compound & space group & case & lab value & theory & remark & result \\
\hline
La3NTe3 & Pnma & - & - & DFT (r2SCAN) & - & a-axis lattice thermal conductivity at 300 K (r2SCAN, phonon BTE) 0.75 W/(m K); component of the lattice thermal conductivity tensor along b at 300 K (DFT-r2SCAN, BTE) 1.66 W/(m K); phonon thermal conductivity along the c axis at 300 K from r2SCAN Boltzmann transport calculations 0.78 W/(m K); Λ at κ$_{cum}$/κ$_L$ = 0.5 (r2SCAN phonon BTE, 300 K) 14.4 nm; r2SCAN-BTE orientationally averaged lattice thermal conductivity at 300 K in the isotopically pure limit 1.06 W/(m K); Γ$_{4ph}$/Γ$_{total}$ of heat-carrying phonons at 300 K (r2SCAN, BTE) 6.6 % \\
Ca$_2$Mn$_3$O$_8$ & C2/m & temperature: 300 & - & Boltzmann equation in PET-OMat, on a structure that the potential relaxed and DFT didn't & - & mean relative phonon linewidth at 300 K (BTE, machine-learning potential) 0.90 %; ratio of coherences' conductivity κ$_C$ to total lattice thermal conductivity at 300 K (Boltzmann equation, machine-learned force field) 2.00 %; τ$_{4ph}$⁻¹/τ$_{tot}$⁻¹ for heat-carrying phonons at T = 300 K (machine-learned potential, Boltzmann equation) 3.0 %; Λ at κ$_{cum}$/κ$_L$ = 0.5 (MLP-based phonon BTE, 300 K) 46.7 nm \\
Sn$_2$MoO$_6$ & Cmmm & - & - & hybrid DFT (HSE06) & - & calculated E$_g$^dir 1.90 eV; calculated fundamental gap including spin–orbit effects 1.86 eV; crystal density 6.71 g/cm³ \\
Pd6BeSb2 & P-62m & - & - & DFT (r2SCAN) & - & average volume per atom 15.7 Å3/atom \\
KZnP & P6$_3$/mmc & - & - & DFT (r2SCAN) & - & crystal density 3.10 g/cm³; E$_{compound}$ − E$_{competing}$ phases -106 meV atom⁻¹; cohesion energy 2.50 eV atom⁻¹ \\
CeV$_2$O$_5$ & Pbam & temperature: 300 & - & DFT (r2SCAN) & - & Γ$_{4ph}$/Γ$_{total}$ of heat-carrying phonons at 300 K (r2SCAN, BTE) 3.3 %; Λ at κ$_{cum}$/κ$_L$ = 0.5 (r2SCAN phonon BTE, 300 K) 44.2 nm \\
CuNiMnO4 & Imma & - & - & r2SCAN+U with independent particles and r2SCAN+U's gap, where absorption reaches 1 per μm & by direct transitions alone, 0.11 eV above the indirect gap & photon energy at α = 1 × 10⁴ cm⁻¹ 0.93 eV \\
Ca2BiVO6 & Cmc21 & - & - & DFT (r2SCAN) & - & bulk elastic modulus 69 GPa \\
PtInGe & F$\bar{4}$3m & - & - & DFT (r2SCAN) & - & crystal density 10.53 g/cm³; E$_{compound}$ − E$_{competing}$ phases 57 meV atom⁻¹; cohesion energy 4.40 eV atom⁻¹; density of states at the Fermi level 0.32 per eV per atom \\
CaBi$_2$Se$_4$ (100) & Pnma & - & - & DFT (r2SCAN) & - & surface energy γ 0.23 J m⁻² \\
HfSiSe & P4/nmm & - & - & PBEsol with the coupling to phonons & relaxed again to a c axis 11% shorter than its try's & electronic specific heat coefficient γ 1.18 mJ/(mol K²) \\
SrZn2Sb2 & P-3m1 & - & volume 27.06 Å³/atom (diffraction) & r2SCAN+rVV10 & - & average volume per atom 26.8 Å3/atom \\
bazirite (BaZrSi$_3$O$_9$) & - & - & - & hybrid DFT (HSE06) & - & calculated E$_g$^dir 6.59 eV; calculated fundamental gap including spin–orbit effects 6.51 eV \\
Tl$_2$HgSiSe$_4$ & I$\bar{4}$2m & - & - & r2SCANh & - & calculated band gap 1.64 eV \\
KAgZrTe$_3$ & P2$_1$/m & - & - & AMSET without the carriers' screening of phonons (r2SCAN's bands fitted to HSE06's, with spin-orbit coupling) & - & relative contribution of polar optical phonons to electron scattering in the pure crystal at 600 K 98 %; AMSET peak σS² along the most favourable axis divided by σS² along the least favourable axis at equal n-type doping and 600 K 54.0; n-type PF_max at 600 K (AMSET, best axis) 11.0 μW/(cm K²); electrical conductivity at an electron concentration of 10¹⁹ cm⁻³ and 600 K (AMSET) 20 S/cm; electron mobility at n = 10¹⁹ cm⁻³ and 600 K (AMSET) 13 cm2/V·s \\
ordered Mg$_{0.25}$Hg$_{0.75}$Se & P$\bar{4}$3m & - & - & hybrid DFT (HSE06) & - & calculated E$_g$^dir 0.73 eV \\
Cs2NiF6 & Fm-3m & - & - & DFT (r2SCAN) & - & net spin moment 0.00 μB per atom \\
CsBiMnCl$_6$ (0001) & P312 & - & - & r2SCAN+U+rVV10 & - & valence band maximum below the vacuum level 5.84 eV \\
Mg$_3$Se$_2$S & Cc & - & - & r2SCAN+rVV10 & - & net spin moment 0.00 μB per atom \\
ScAlO$_3$ perovskite & - & - & - & HSE06, on the structure from r2SCAN, of the electrons alone, at long wavelengths & - & Δn (HSE06) 0.046; refractive index n (HSE06) 1.970 \\
weberite-type Y$_3$TaO$_7$ & C222$_1$ & gap: G0W0 & - & r2SCAN with the gap of G0W0 from r2SCAN, with independent particles & - & largest principal static electronic refractive index n(0) 1.95; Wemple–DiDomenico oscillator energy 10.8 eV \\
ilmenite-type MgGeO$_3$ & R$\bar{3}$ & - & - & Kwant, on bands from HSE06 with spin-orbit coupling & or less, for an indirect gap, without phonons & forward peak current density of the tunnel junction -6 log₁₀ of A/cm²; tunneling current density at 0.3 V reverse bias -6 log₁₀ of A/cm² \\
Mg$_2$HgTe$_3$ & Cc & - & - & r2SCAN+rVV10 & - & a-axis lattice thermal conductivity at 300 K (r2SCAN, phonon BTE) 1.28 W/(m K); component of the lattice thermal conductivity tensor along b at 300 K (DFT-r2SCAN, BTE) 1.01 W/(m K); phonon thermal conductivity along the c axis at 300 K from r2SCAN Boltzmann transport calculations 1.27 W/(m K); Λ at κ$_{cum}$/κ$_L$ = 0.5 (r2SCAN phonon BTE, 300 K) 79.4 nm; r2SCAN-BTE orientationally averaged lattice thermal conductivity at 300 K in the isotopically pure limit 1.20 W/(m K); Γ$_{4ph}$/Γ$_{total}$ of heat-carrying phonons at 300 K (r2SCAN, BTE) 24.7 % \\
V$_{12}$CuGe$_3$ & Pmmm & - & - & DFT (r2SCAN) & - & G-modulus 82 GPa; modulus of elasticity 209 GPa \\
enargite Cu$_3$AsS$_4$ (210) & - & - & - & DFT (r2SCAN) & - & surface energy γ 0.30 J m⁻² \\
ordered FeGe$_{0.5}$Si$_{0.5}$ & P4/mmm & - & - & DFT (r2SCAN) & - & average volume per atom 10.9 Å3/atom \\
Hf$_3$Re$_2$Au (001) & P4/mmm & - & - & DFT (r2SCAN) & - & surface energy γ 1.63 J m⁻² \\
Bi$_2$Cu$_5$B$_4$O$_{14}$ & P$\bar{1}$ & - & - & r2SCAN+U & - & G-modulus 34 GPa; modulus of elasticity 88 GPa \\
Ho$_5$S$_4$ (10$\bar{1}$7) & R$\bar{3}$m & - & - & DFT (r2SCAN) & - & surface energy γ 0.80 J m⁻² \\
PuNi$_2$Ge$_2$ & P4/nmm & - & - & DFT (r2SCAN) & - & bulk elastic modulus 129 GPa \\
SnGeS$_3$ & P2$_1$/c & - & - & HSE06, with r2SCAN's spin-orbit correction & - & calculated photodiode band gap 2.16 eV \\
SbCl3F2 & I-4 & - & - & hybrid DFT (HSE06) & - & electron complexity factor (HSE06) 1; HSE06 conduction-band effective mass in the light-mass direction 0.53 m_0; largest principal electron effective mass (HSE06) 1.00 m_0; min[E$_{CB2}$(k) − E$_{CB1}$(k)] for k near the CBM (HSE06) 0.99 eV; assured Fermi surface complexity factor for electrons from HSE06 1; assured HSE06 electron DOS effective mass 0.76 m_0 \\